{"formula": "Mg2Y3", "sg": "P4/mmm, #123", "case": "at 4.5 GPa", "xc": "DFT (r2SCAN)", "a [Å]": 3.659, "cell length c [Å]": 19.71, "crystallographic density Dx [g/cc]": 3.970, "avg. NN distance rNN [Å]": 3.225, "minimum first-shell coordination distance d_min of Mg [Å]": 3.194, "maximum distance from Mg to its first-shell neighbors [Å]": 3.201}
{"formula": "O4V2Zn", "sg": "I4_1/amd, #141", "case": "+2% biaxial strain in the (001) plane", "xc": "DFT (PBEsol)", "a [Å]": 5.965, "cell length c [Å]": 8.189, "crystallographic density Dx [g/cc]": 5.271, "avg. NN distance rNN [Å]": 1.968, "minimum first-shell coordination distance d_min of V [Å]": 2.011, "maximum distance from V to its first-shell neighbors [Å]": 2.011, "lab value": "unstrained O4V2Zn (I41/amd): a = 5.953, c = 8.374 Å (1.8 K, neutron powder diffraction); unstrained O4V2Zn (spinel, Fd-3m): density 5.16 g/cm³ (X-ray density)"}
{"formula": "TaNb10", "sg": "C2/m", "case": "+0.5% biaxial strain in the (001) plane", "xc": "DFT (r2SCAN)", "a [Å]": 16.90, "cell length b [Å]": 3.312, "cell length c [Å]": 7.318, "crystallographic density Dx [g/cc]": 9.300, "avg. NN distance rNN [Å]": 2.839, "minimum first-shell coordination distance d_min of Nb [Å]": 2.830}
{"formula": "AlGa2N2P", "sg": "Imm2, #44", "xc": "DFT (r2SCAN)", "a [Å]": 3.396, "cell length b [Å]": 10.14, "cell length c [Å]": 4.792, "crystallographic density Dx [g/cc]": 4.539, "avg. NN distance rNN [Å]": 1.989, "minimum first-shell coordination distance d_min of Ga [Å]": 1.970}
{"formula": "Al5As2N3", "sg": "I4/mmm, #139", "xc": "DFT (r2SCAN)", "a [Å]": 3.198, "cell length c [Å]": 25.42, "crystallographic density Dx [g/cc]": 4.174, "avg. NN distance rNN [Å]": 2.035}
{"formula": "ordered Ba0.5Sr0.5ZrO3", "sg": "R3m, #160", "xc": "DFT (PBEsol)", "a [Å]": 5.873, "cell length c [Å]": 14.45, "crystallographic density Dx [g/cc]": 5.810, "avg. NN distance rNN [Å]": 2.202, "minimum first-shell coordination distance d_min of Sr [Å]": 2.702, "maximum distance from Sr to its first-shell neighbors [Å]": 2.702}
{"formula": "Br2CaPbSe2Tl2", "sg": "R3m, #160", "xc": "r2SCAN+rVV10", "a [Å]": 4.286, "cell length c [Å]": 47.85, "crystallographic density Dx [g/cc]": 6.371, "avg. NN distance rNN [Å]": 3.024}
{"formula": "Se6TiZr2", "sg": "P-31m, #162", "xc": "r2SCAN+rVV10", "a [Å]": 6.441, "cell length c [Å]": 6.150, "crystallographic density Dx [g/cc]": 5.292, "avg. NN distance rNN [Å]": 2.606}
{"formula": "In4Te4Zr", "sg": "P-1, #2", "xc": "DFT (PBEsol)", "a [Å]": 4.224, "cell length b [Å]": 7.236, "cell length c [Å]": 9.536, "crystallographic density Dx [g/cc]": 6.536, "avg. NN distance rNN [Å]": 2.988, "minimum first-shell coordination distance d_min of In [Å]": 3.082}
{"formula": "SZr", "sg": "P4/nmm, #129", "xc": "DFT (r2SCAN)", "a [Å]": 3.599, "cell length c [Å]": 5.560, "crystallographic density Dx [g/cc]": 5.686, "avg. NN distance rNN [Å]": 2.622, "minimum first-shell coordination distance d_min of Zr [Å]": 2.622, "maximum distance from Zr to its first-shell neighbors [Å]": 2.870, "lab value": "a = 3.55, c = 6.31 Å (diffraction)"}
{"formula": "Hf2S5TaTe", "sg": "P3m1, #156", "case": "-0.8% biaxial strain in the (0001) plane", "xc": "r2SCAN+D3(BJ)", "a [Å]": 3.550, "cell length c [Å]": 18.29, "crystallographic density Dx [g/cc]": 6.871, "avg. NN distance rNN [Å]": 2.545, "minimum first-shell coordination distance d_min of S [Å]": 2.486, "maximum distance from S to its first-shell neighbors [Å]": 2.525}
{"formula": "AlGa6Mg", "sg": "P4/mmm, #123", "xc": "DFT (r2SCAN)", "remark": "doubtful: the k-mesh, or the interpolation on it, may be too coarse", "a [Å]": 4.027, "cell length c [Å]": 8.609, "avg. NN distance rNN [Å]": 2.847, "minimum first-shell coordination distance d_min of Mg [Å]": 2.847, "maximum distance from Mg to its first-shell neighbors [Å]": 2.972}